First-principles data

Within r2SCAN meta-GGA, SmCl2F [C2/c] is found to have a mean atomic volume of 21.9 A^3/atom. Within r2SCAN meta-GGA, CuNiO2 [P2_1/m, no. 11] is found to have a mean atomic volume of 9.5 A^3/atom. FrKAu2Cl6 [P1, no. 1] was studied in HSEsol, where its mean atomic volume equals 30.8 A^3/atom. Sc2IrGe2 [C2/m] was studied in r2SCAN meta-GGA, where its mean atomic volume equals 18.1 A^3/atom. Within r2SCAN meta-GGA, Ca(BH4)2 (calcium borohydride) [I4/m, no. 87] is found to have a mean atomic volume of 9.4 A^3/atom. Tl3PaTe4 [I-43m, no. 217] was studied in r2SCAN+rVV10, where its mean atomic volume equals 35.4 A^3/atom. Within r2SCAN meta-GGA, SrNi5 [P-3, no. 147] is found to have a mean atomic volume of 17.7 A^3/atom. Within r2SCAN meta-GGA, ScCrO3 [Pnma] is found to have a mean atomic volume of 9.9 A^3/atom. LaCdAsO [P4/nmm, no. 129] was studied in DFT (PBE), where its mean atomic volume equals 21.1 A^3/atom. SrCu2ThTe4 [P-3m1, no. 164] was studied in HSEsol, where its mean atomic volume equals 29.8 A^3/atom. Within DFT (PBE), Ta5Si3N [P6_3/mcm, no. 193] is found to have a mean atomic volume of 14.5 A^3/atom. Within r2SCAN meta-GGA, CrVO3 [R3c] is found to have a mean atomic volume of 9.8 A^3/atom. Within r2SCAN+U, KNiFeF6 [P4_2/mmc, no. 131] is found to have a mean atomic volume of 13.7 A^3/atom. Within DFT (PBE), YRhAl4 [Cmcm, no. 63] is found to have a mean atomic volume of 18.2 A^3/atom. Within r2SCAN+U, KVMoF6 [Pmmm] is found to have a mean atomic volume of 15.7 A^3/atom. Within r2SCAN meta-GGA, Cs2CoO3 [C2/m] is found to have a mean atomic volume of 21.9 A^3/atom. VMnB [P-62m] was studied in DFT (PBE), where its mean atomic volume equals 9.6 A^3/atom. NaLuMo2O8 [I-4, no. 82] was studied in r2SCAN meta-GGA, where its mean atomic volume equals 12.2 A^3/atom. Within DFT (PBEsol), BaSmIr [Pbcm, no. 57] is found to have a mean atomic volume of 29.6 A^3/atom. Within r2SCAN meta-GGA, Fe9Co4Si3 [R-3m, no. 166] is found to have a mean atomic volume of 11.1 A^3/atom. FeWO4Cl [P4/nmm, no. 129] was studied in r2SCAN+U+rVV10, where its mean atomic volume equals 16.4 A^3/atom. YPt2Ga3 [P6/mmm, no. 191] was studied in r2SCAN meta-GGA, where its mean atomic volume equals 17.7 A^3/atom. Experiment gives Na2MgPb (P63/mmc) a volume of 28.75 Å³/atom (293 K, diffraction). Within DFT (PBE), alpha-Na2MgPb is found to have a mean atomic volume of 29.5 A^3/atom. ScZrPt [Fddd] (no spin) was studied in DFT (PBE), where its mean atomic volume equals 20.5 A^3/atom. Within HSE06 hybrid DFT, K3Se2 [P-6, no. 174] is found to have a mean atomic volume of 34.2 A^3/atom. NaNbMo2Se3 [P2_1/m, no. 11] was studied in r2SCAN meta-GGA, where its mean atomic volume equals 22.0 A^3/atom. Na2CaSb2 [P4/mbm, no. 127] was studied in r2SCAN+rVV10, where its mean atomic volume equals 30.9 A^3/atom. Sr2MnTcO5 [Ima2, no. 46] was studied in r2SCAN+U, where its mean atomic volume equals 14.0 A^3/atom. Within r2SCAN+rVV10, AgTcF7 [P-1, no. 2] is found to have a mean atomic volume of 15.0 A^3/atom. Within DFT (PBE), Li3Mn2GeP [P4mm] is found to have a mean atomic volume of 14.8 A^3/atom. Within r2SCAN meta-GGA, U2O2Se [P-3m1, no. 164] is found to have a mean atomic volume of 18.8 A^3/atom. Lu2RuC2 [Pnma, no. 62] was studied in r2SCAN meta-GGA, where its mean atomic volume equals 14.9 A^3/atom.